{"formula": "hexagonal Ca3Au2AgIn3", "sg": "P-62m", "case": "(10-10) surface, t_film = 13.7 Å", "xc": "r2SCAN+SOC", "calculated band gap [eV]": 0.00}
{"formula": "ZnGeN2", "sg": "I-42d", "xc": "SOGGA", "mean electronic relative permittivity": 6.133, "long-wavelength refractive index (mean over directions)": 2.477, "measured": "ZnGeN2 (alloy, P63mc): refractive index 2.35 (film, at 632.8 nm, rutile prism coupling)"}
{"formula": "triclinic Ba2Ag2Se3", "sg": "P-1", "case": "Pb atom occupying an Ag lattice site (site 2 of 2), 1 of 8 replaced", "xc": "r2SCAN", "net spin moment of the cell [μB]": 1, "largest spin moment on one atom [μB]": 0.231}
{"formula": "hexagonal LaIrGe", "sg": "P6_3/mmc", "case": "(11-20) surface, t_film = 8.5 Å", "xc": "r2SCAN", "work function [eV]": 3.75}
{"formula": "hexagonal Ca2PtAl3", "sg": "P6_3/mmc", "case": "neutral B at an interstitial site, 36-atom supercell, referenced to the pure elements", "xc": "PBEsol", "formation energy [eV]": 1.88}
{"formula": "tetragonal Ta2NbIr", "sg": "P4_2/mmc", "case": "neutral vacancy on the Ta sublattice, supercell size: 32 atoms", "xc": "r2SCAN", "mean outward shift of the defect site's first shell of neighbours [Å]": -0.031, "largest shift of a host atom [Å]": 0.200}
{"formula": "triclinic MnIr2Ni6", "sg": "P-1", "xc": "PBEsol", "remark": "not the ground state", "magnetic moment [μB per atom]": 0.35}
{"formula": "tetragonal Y2Sc2CSb2", "sg": "I4/mmm", "case": "Ge atom occupying a Sb lattice site, 1 of 10 replaced", "xc": "BEEF-vdW", "density of states within about 0.4 eV of the Fermi level [states/eV per atom]": 0.712}
{"formula": "monoclinic NaH2I", "sg": "P2_1/m", "case": "two-dimensional crystal, layer count 2", "xc": "HSE06+D3", "cleavage energy [J/m²]": 0.09}
{"formula": "In2Si2O7", "sg": "C2/m", "case": "Ag substituting for In, 1 in 6", "xc": "HSE06", "calculated widest gap near the Fermi level [eV]": 2.345, "calculated gap between filled and empty levels [eV]": 1.869, "net spin moment of the cell [μB]": 2, "largest spin moment on one atom [μB]": 0.877}
{"formula": "rhombohedral Sc2InS", "sg": "R3m", "case": "(11-20) surface, t_film = 5.3 Å", "xc": "vdW-DF3-opt2", "density of states within about 0.2 eV of the Fermi level [states/eV per atom]": 0.885}
{"formula": "tetragonal Fe8Si", "sg": "I4/mmm", "case": "(1 1 0) surface, t_film = 10.3 Å", "xc": "HSE06", "calculated band gap [eV]": 0.00}